crystal; symmetry; system; lab value; theory; remark; result
FeRhAl2; P4/mmm; -; -; r²SCAN; -; net magnetic moment 0.00 μB per atom
tetragonal Li18Rh4Be3H15; I4mm; -; -; r²SCAN; -; net magnetic moment 0.00 μB per atom
orthorhombic PtGeO3; Pmma; spin-restricted; -; r²SCAN; -; "density 7.99 g/cm³; cohesive energy 4.71 eV/atom"
perovskite TbVO3; Pnma; -; ordered moment = 7.89 μB (single crystal, for Tb, 9.5 K, single-crystal neutron diffraction); r²SCAN; 4f moments left out; "largest atomic moment 1.50 μB; magnetisation 0.41 T; lead of parallel spins over the best other order 1 meV per magnetic atom"